Computed values

crystal  symmetry  system  theory  remark  result  lab value
monoclinic Au2HfTi  C2/m  -  r2SCAN meta-GGA  -  volume 18 Å³ per atom  -
orthorhombic CoGa3Hf4  Pmm2  -  PET-OMat-S (machine-learned potential)  -  shear modulus (Hill average) 50.16 GPa; Young's modulus (Hill average) 133.0 GPa; Poisson's ratio (Hill average) 0.325; longitudinal speed of sound in a polycrystal 4.151 km/s; transverse speed of sound in a polycrystal 2.112 km/s; elastic Debye temperature 268.2 K  -
V2MoO8  Cmm2  -  r2SCAN meta-GGA  -  electron effective mass 1.01 electron masses  -
rhombohedral C3SiZr8  R-3m  pressure: 4 GPa  MGGAC  -  theoretical band gap 0.0 eV  -
monoclinic PtS2Te2Ti  P2/m  -  rev-vdW-DF2  -  volume 23 Å³ per atom  -
orthorhombic AgHgIS  Pmma  (001) biaxial strain, ε = +0.8%  r2SCAN meta-GGA  -  lattice constant a 10.38 Å; lattice constant b 4.692 Å; lattice constant c 9.856 Å; density 6.468 g/cm³; mean distance to the nearest neighbour 2.586 Å; shortest distance from S to its first shell of neighbours 2.399 Å  AgHgIS (Pmma): a = 10.159, b = 4.648, c = 9.849 Å (diffraction, on the paper's own axes); unstrained AgHgIS (high-temperature orthorhombic): density = 6.67 g/cm³ (directly measured density)
AlInPSb  Pm  -  HSE06 hybrid DFT  -  theoretical smallest direct gap 0.819 eV  -
Ni2AuIn  P4/mmm  -  SCAN+rVV10  -  density of states within about 0.2 eV of the Fermi level 0.335 states/eV per atom; mean Fermi velocity 3.445 10⁵ m/s  -
hexagonal CCuN  P6mm  -  r2SCAN meta-GGA  -  hole mass (harmonic mean over directions) 2.155 m_e  -
monoclinic Hf2S2SeTe  Cm  Cm atomic arrangement with 50% mixed pairs  BEEF-vdW  doubtful: it includes the strain energy of another functional's geometry  formation energy -1.2 eV per atom  -
tetragonal InMnNb2  P4/mmm  -  MACE-MPA-0 (machine-learned potential)  -  elastic constant C44 35.92 GPa; Poisson's ratio (Hill average) 0.387; longitudinal speed of sound in a polycrystal 4.542 km/s; transverse speed of sound in a polycrystal 1.954 km/s; elastic Debye temperature 253.3 K  -
monoclinic C3H4I2O2  P2_1/c  -  DD-RSH-CAM  -  theoretical smallest direct gap 5.713 eV  -